First-principles data

Formula & Space group & Case & Functional & Remark & Result & experiment \\
\hline
monoclinic TiVBr$_6$ & C2, #5 & - & r2SCAN+U+rVV10 & the magnetic order is undecided & largest site-resolved magnetic moment 1.86 μ_B; saturation magnetization 0.16 T; E(lowest non-FM order) − E(FM) 0.0 meV per magnetic atom & - \\
FeTi2VO7 & Cc & - & r2SCAN+U & - & V/N 10.9 Å³/atom & - \\
cubic Ac$_2$CuNiO$_6$ & Fm-3m, #225 & double counting: fixed, kelvin: 600 & PBEsol+DMFT at 600 K with a fixed double counting, paramagnetic & - & band gap of the paramagnetic state from DMFT 0.0 eV; correlation-induced mass enhancement calculated with DMFT 1.7; Sommerfeld coefficient γ per formula unit from DMFT 10.1 mJ/(mol K²); largest dynamically screened local magnetic moment along a single axis in the paramagnetic phase (DMFT) 0.3 μ_B; largest equal-time local moment ⟨m_z²⟩^(1/2) from dynamical mean-field theory (DMFT) 1.22 μ_B & - \\
triclinic Li$_2$GeO$_3$ (lithium metagermanate) & P-1, #2 & - & r2SCAN meta-GGA & - & magnetization M 0.00 μ_B/atom & - \\
monoclinic K$_5$Na$_3$S$_4$ & Pm, #6 & - & HSEsol & - & formation energy -1.17 eV per atom & - \\
monoclinic Ba$_8$Mn$_{13}$Pd$_3$O$_{40}$ & P2/m, #10 & - & HSE06 hybrid DFT & - & formation energy -1.84 eV per atom & - \\
monoclinic N$_3$S$_3$Cl$_3$ & P2$_1$/m, #11 & - & r2SCAN+rVV10 & - & magnetization M 0.00 μ_B/atom & - \\
orthorhombic BaCrSe$_2$ & Pmmn, #59 & - & r2SCAN meta-GGA & - & calculated band gap 0.00 eV & - \\
monoclinic CuNCl & C2/m, #12 & - & r2SCAN+D3 & - & calculated minimum direct band gap 2.44 eV & - \\
MgTiMo2O6 & Imm2 & - & r2SCAN meta-GGA & - & largest site-resolved magnetic moment 1.37 μ_B; saturation magnetization 0.00 T; E(lowest non-FM order) − E(FM) -133 meV per magnetic atom & - \\
ThS2O7(SO4) & C2 & - & r2SCAN+rVV10 & - & V/N 13.0 Å³/atom & - \\
rhombohedral Au$_5$In & R32, #155 & - & r2SCAN meta-GGA & - & magnetization M 0.00 μ_B/atom & - \\
KMnO4 & I41/a & - & r2SCAN meta-GGA & - & calculated minimum direct band gap 2.18 eV & - \\
LiNbO3-type FeScO$_3$ & - & double counting: following, kelvin: 600 & PBEsol+DMFT at 600 K, paramagnetic & - & band gap of the paramagnetic state from DMFT 3.6 eV; largest dynamically screened local magnetic moment along a single axis in the paramagnetic phase (DMFT) 4.7 μ_B; largest equal-time local moment ⟨m_z²⟩^(1/2) from dynamical mean-field theory (DMFT) 4.72 μ_B & - \\
monoclinic Fe$_2$P$_2$O$_7$ (iron(II) pyrophosphate) & P2$_1$/c, #14 & - & r2SCAN+U & - & V/N 11.1 Å³/atom & volume = 10.37 Å³/atom (296 K, diffraction) \\
tetragonal FrCsSe$_2$ & I-4m2, #119 & - & r2SCAN meta-GGA & - & calculated band gap 1.39 eV & - \\